Relaxed structures from a DFT study of Pb on Bi's site in Bi2Te3 (R-3m)

They can include metastable forms and reference structures, such as a clean host or a free molecule. Learned potentials proposed many of the starting structures, and made any amorphous part.

A periodic cell (Bi19PbTe30, charge +2, net moment 1 μB), relaxed in DD-RSH-CAM:
50
Lattice="-10.9873 3.8061 0 -2.1975 6.3435 -10.4599 -2.1975 -8.8809 -10.4599" pbc="T T T"
Te -4.386 -2.51 -20.851
Bi -13.142 -0.076 -18.839
Bi -8.811 0.007 -18.827
Te -13.27 2.49 -17.158
Te -10.972 -1.29 -17.055
Te -6.61 -1.31 -17.11
Te -8.812 -2.483 -14.358
Te -11.045 1.359 -14.374
Te -13.166 -2.495 -14.281
Te -4.417 -2.472 -14.327
Te -13.213 5.138 -14.273
Te -6.614 1.367 -14.247
Te -8.728 5.076 -14.215
Bi -8.897 0.008 -12.66
Bi -6.63 -3.807 -12.62
Bi -13.204 0.044 -12.577
Bi -11.081 3.814 -12.629
Bi -10.971 -3.743 -12.514
Bi -4.482 -0.01 -12.534
Bi -13.089 7.517 -12.482
Bi -6.567 3.808 -12.436
Te -4.436 -5.09 -10.563
Te -6.744 -1.245 -10.62
Te -8.793 -5.08 -10.47
Te -11.042 -1.233 -10.501
Te -13.177 2.576 -10.515
Te -4.347 2.498 -10.396
Te -10.896 6.292 -10.399
Te -6.53 6.347 -10.433
Te -8.744 2.498 -10.343
Pb -4.656 -2.603 -8.753
Bi -2.24 -6.564 -8.567
Bi -6.723 1.254 -8.507
Bi -8.883 -2.569 -8.407
Bi -2.081 1.213 -8.349
Bi -11.046 1.383 -8.343
Bi -4.395 4.986 -8.324
Bi -8.689 5.113 -8.343
Te -6.698 -3.832 -6.697
Te -8.848 -0.039 -6.67
Te -6.583 3.662 -6.643
Te -2.172 3.713 -6.606
Te -10.858 3.821 -6.607
Te -2.547 -2.945 -6.459
Te -3.929 -0.461 -6.428
Te -4.353 2.511 -3.863
Te -8.747 2.552 -3.751
Te -2.042 -1.267 -3.634
Bi -2.197 1.325 -2.065
Bi -6.547 1.262 -2.042
